formula; space group; case; lab value; method; calculated band gap [eV]
SnGeSe4; #164; -1% (0001) biaxial strain; -; PBE+D3(BJ); 0.00
Cu3Au-type InPt3; -; -; band gap = 0 eV (Cu3Au type, a metal, no gap); WC; 0.00
GaIn3P4; #215; -; In0.75Ga0.25P (P63mc): band gap = 1.6 eV (nanostructure, 10 K, photoluminescence assigned to band-to-band emission); HSE06@PBE; 1.56
LiIO3; P63; -1% biaxial strain in the (0001) plane; unstrained LiIO3 (P63): band gap = 4.43 eV (experimental indirect gap at room temperature); HSE06@PBE; 4.83
21R-SiC; R3m; -0.75% uniaxial strain along [0001]; unstrained SiC (21R, R3m): band gap = 2.86 eV (exciton energy gap, at 4.2 or 6 K); PBE; 1.83
Sn2S3Se; #8; +1.5% (100) biaxial strain; -; GW (G0W0 from PBE); 1.41
Pt2Hf2S7Se; #8; -; -; HSE06@PBE; 1.24
TiZrSr2O6; #123; external pressure of 6 GPa; -; PBE; 2.40